Ca2LaAgSe4 in Cmmm; DFT-r2SCAN (remark: doubtful); reciprocal of the direction-averaged inverse hole effective mass 0.569 m₀
laitakarite (Bi4Se3), -1.2% uniaxial deformation along [11-20]; GFN1-xTB (tight binding); E(ε) − E(0) 0.639 meV per atom; uniaxial tensile stress (negative in compression) -0.621 GPa
SrAu4Sb4 in I4/m, tetragonal; GAM (remark: doubtful: it includes the strain energy of another functional's geometry); enthalpy of formation -0.06 eV per atom
Ti4NbMo3Fe4 in P2/m, monoclinic, at 8 GPa; PET-MAD-S 1.6 (machine-learned potential); volume 14.0 Å3/atom
B13C2 in R-3m; DFT-r2SCAN; bulk modulus 230 GPa [measured: bulk modulus 239 GPa (trigonal boron carbide, ordered, single crystal, 293 K, single-crystal XRD in diamond anvil cell)]
LuRu2GeSi in I4mm, tetragonal; DFT-PBEsol; enthalpy of formation -0.75 eV per atom
SrPbTe2 in P4/mmm, tetragonal; PET-OMAD-S (machine-learned potential); C44 10.08 GPa; Poisson's ratio (Voigt–Reuss–Hill average) 0.279; speed of sound (longitudinal, polycrystalline) 3.121 km/s; speed of sound (shear waves, polycrystal) 1.729 km/s; Debye temperature from elastic wave velocities 175.5 K
YAlB2O6 in R-3; DFT-PBEsol; calculated lowest direct band-gap energy E_dir 5.553 eV